Computed values

1. wurtzite AlSb (space group P63mc), +1% biaxial strain in the (11-20) plane: r2SCAN+D4 average volume per atom 29.6 A^3/atom [observed: unstrained AlSb (F-43m): volume = 28.86 Å³/atom (diffraction)]
2. KFe2As2 (space group No. 139), -3% uniaxial strain parallel to [110]: PBE average volume per atom 19.6 A^3/atom
3. Li2PdS2 (space group No. 71): PBE average volume per atom 18.5 A^3/atom
4. Hf5CN4 (space group No. 166), +1.5% (0001) biaxial strain: PBEsol average volume per atom 11.7 A^3/atom
5. HfZrSe4 (space group I-4m2), +1.5% uniaxial strain along [001]: PBE average volume per atom 27.4 A^3/atom
6. ordered W0.5Mo0.5OS (space group No. 187), external pressure of 6 GPa: LDA average volume per atom 13.0 A^3/atom
7. CuO (copper(II) oxide) (space group No. 131), +2.4% uniaxial strain parallel to [001]: LAK average volume per atom 11.3 A^3/atom [observed: unstrained CuO (C2/c): volume = 10.11 Å³/atom (diffraction)]
8. SiO2 (silicon dioxide) (space group No. 20), +1% (001) biaxial strain: CHGNet 0.3.0 (machine-learned potential) average volume per atom 16.3 A^3/atom [observed: unstrained SiO2 (C2221): volume = 15.08 Å³/atom (diffraction)]
9. InAl2B2N5 (space group No. 160): PET-OMat-S (machine-learned potential) average volume per atom 9.7 A^3/atom
10. Nb2O5 (niobia) (space group No. 139): PBEsol average volume per atom 18.8 A^3/atom [observed: Nb2O5 (C2/c): volume = 11.91 Å³/atom (diffraction)]
11. TaTiWMo (space group No. 59), +1.5% uniaxial strain parallel to [100]: MACE-MPA-0 (machine-learned potential) average volume per atom 16.6 A^3/atom
12. CaHfCd6 (space group No. 123), -0.8% uniaxial strain parallel to [100]: PBEsol average volume per atom 21.6 A^3/atom
13. Ca2MgPbGe2 (space group No. 115), -1.2% (110) biaxial strain: MACE-MPA-0 (machine-learned potential) average volume per atom 27.7 A^3/atom
14. FeAl (space group Pm-3m), -1% biaxial strain in the (110) plane: MACE-MPA-0 (machine-learned potential) average volume per atom 11.5 A^3/atom [observed: unstrained FeAl (Pm-3m): volume = 12.32 Å³/atom (diffraction)]
15. Ga2AlAs3 (space group No. 115), ordering with P-4m2 symmetry, 22% of pairs unlike: GFN1-xTB (tight binding) average volume per atom 23.2 A^3/atom
16. PtS2 (platinum(IV) sulfide) (space group No. 164), +3% uniaxial strain parallel to [1-100]: LDA average volume per atom 16.7 A^3/atom [observed: unstrained PtS2 (P-3m1): volume = 18.26 Å³/atom (diffraction)]
17. tetragonal tungstic oxide (space group No. 130): PET-MAD-S 1.6 (machine-learned potential) average volume per atom 13.6 A^3/atom [observed: volume = 13.74 Å³/atom (diffraction)]
18. In4AlGaAs2Sb4 (space group Cm), -1% biaxial strain in the (010) plane: PBEsol average volume per atom 30.0 A^3/atom
19. NaCl-type barium monotelluride, -4.5% uniaxial strain parallel to [111]: PBE+D3(BJ) average volume per atom 41.9 A^3/atom [observed: unstrained BaTe (Fm-3m): volume = 42.62 Å³/atom (diffraction)]
20. EuZn2As2 (space group No. 164): PBE average volume per atom 22.0 A^3/atom
21. InTe (space group Fm-3m): PBE+D3 average volume per atom 30.6 A^3/atom [observed: volume = 29.22 Å³/atom (diffraction)]
22. TiAs (titanium monoarsenide) (space group No. 216): PET-OMat-S (machine-learned potential) average volume per atom 23.9 A^3/atom
23. CuS (cupric sulfide) (space group No. 186): PET-OMAD-S (machine-learned potential) average volume per atom 16.8 A^3/atom [observed: CuS (P63/mmc): volume = 16.82 Å³/atom (55 K, diffraction)]
24. Zn3O4 (space group No. 227), +2.4% (111) biaxial strain: RPBE average volume per atom 11.9 A^3/atom
25. ordered Pd2Ge0.5Si0.5 (space group No. 12), -1.2% (001) biaxial strain: MACE-MPA-0 (machine-learned potential) (remark: doubtful) average volume per atom 16.1 A^3/atom
26. ordered NiSi0.25Ge0.75 (space group No. 6): PET-OMat-S (machine-learned potential) average volume per atom 13.3 A^3/atom
27. Mg10LiPb (space group P-62m): PBEsol average volume per atom 22.6 A^3/atom
28. Pb2BiVO6 (space group No. 123), external pressure of 6 GPa: PBEsol (remark: not the ground state) average volume per atom 13.4 A^3/atom [observed: Pb2BiVO6 (Pc) at ambient pressure: volume = 16.36 Å³/atom (diffraction)]
29. Pb2HfRuO6 (space group No. 225): PBE average volume per atom 13.3 A^3/atom
30. ordered InSb0.5As0.5 (space group No. 25): PBE average volume per atom 32.7 A^3/atom
31. ordered PtSi0.5Ge0.5 (space group No. 26): PBE average volume per atom 16.2 A^3/atom
32. Pb3SiSe (space group No. 156): vdW-DF-cx average volume per atom 29.4 A^3/atom